{"formula": "Sr2VO4Br", "sg": "Pbcm, #57", "xc": "r2SCAN", "calculated E_gap [eV]": 3.75}
{"formula": "double perovskite Sr2LaBiO6", "xc": "G0W0 with spin-orbit coupling", "calculated E_gap [eV]": 3.99}
{"formula": "BeSiO3", "sg": "P2_1, #4", "xc": "HSE06", "calculated E_gap [eV]": 7.58}
{"formula": "K3I2Br", "sg": "P-3m1, #164", "xc": "HSE06", "calculated E_gap [eV]": 4.94}
{"formula": "PbY2I2", "sg": "R-3m, #166", "xc": "HSE06", "remark": "without spin-orbit coupling", "calculated E_gap [eV]": 0.39}
{"formula": "perovskite DyCrO3", "xc": "HSE06", "remark": "4f levels left out", "calculated E_gap [eV]": 4.43, "lab value": "band gap = 3.28 eV (powder, UV-Vis diffuse reflectance)"}
{"formula": "MgGe2O5", "sg": "P-1, #2", "xc": "HSE06", "calculated E_gap [eV]": 4.72}
{"formula": "Mg2HgSe3", "sg": "P-4m2, #115", "xc": "G0W0 with spin-orbit coupling", "calculated E_gap [eV]": 1.71}